Compound, Space group, Case, Theory, Mean atomic volume [Å3/atom], experimental value
triclinic AlPTeSe₃, P1, -, OFR2, 27.5, -
Hf2TaInC, P4/mmm, -, SCAN, 17.3, -
orthorhombic CuPb₂P₃ (copper lead phosphide), Imm2, -, vdW-DF2, 27.9, -
K3RbF8, Immm, -, PBEsol, 17.0, -
hexagonal intermetallic NbIrCo, P6₃/mmc, at a pressure of 12 GPa, PET-OMAD-S (machine-learned potential), 13.1, -
orthorhombic barium thiosilicate (Ba₂SiS₄), Ama2, -, r²SCAN, 28.6, -
trigonal TiVSi₂C₄, P3m1, -, PBEsol, 11.2, -
GdTeSe2O, P4/nmm, -, LDA+U, 21.5, -
TiIrAl5, P4/mmm, -, PET-OMat-S (machine-learned potential), 16.4, -
A15 SnV₃, -, -1.5% [110] uniaxial strain, PET-MAD-S 1.6 (machine-learned potential), 14.9, unstrained SnV3 (Pm-3n): volume 15.39 Å³/atom (diffraction)
tetragonal MoFe₃Si₂ (molybdenum iron silicide), P4/mmm, -, MS-B86bl, 11.1, -
monoclinic Cd₃S₂Se, C2/c, -, PBEsol, 20.5, -
HfSiO4, I41/amd, +2% biaxial strain in the (100) plane, LDA, 10.9, unstrained HfSiO4 (I41/amd): volume 10.73 Å³/atom (diffraction)
orthorhombic trititanium aluminide (Ti₃Al), Fmmm, -, HSE06, 16.6, "Ti3Al (P63/mmc): volume 16.72 Å³/atom (300 K, diffraction)"
AuGaSe2, P42/m, -1% biaxial strain in the (110) plane, LDA, 26.4, -
trigonal intermetallic MgYAu₂Cd₂, P3̄m1, -, HSE06, 21.4, -
rhombohedral intermetallic Ca₂Co₃Au, R3̄m, (101̄0) in-plane biaxial strain of -1%, CHGNet 0.3.0 (machine-learned potential), 17.0, -
tetragonal Ra₂AuInO₄ (radium gold indium oxide), P4/mmm, (110) in-plane biaxial strain of +1.5%, PBEsol+SOC, 19.1, -
β-beryllia, -, (001) in-plane biaxial strain of -1.2%, Tersoff (force field), 7.8, unstrained BeO (P42/mnm): volume 6.97 Å³/atom (diffraction)
orthorhombic AlGa₄P₂N₂Sb, Imm2, -, HSE06, 17.3, -
CdZn4Se5, R3m, -, PBEsol, 23.4, -
cubic intermetallic LaAuCu₄, F4̄3m, -, PET-OMat-S (machine-learned potential), 16.1, -
TaIr5, C2/m, -, MACE-MPA-0 (machine-learned potential), 14.9, -
hexagonal Li₂TaNbO₄ (lithium tantalum niobium oxide), P6̄m2, "(1,1) superlattice", PET-OMat-S+D3(BJ) (machine-learned potential), 9.4, -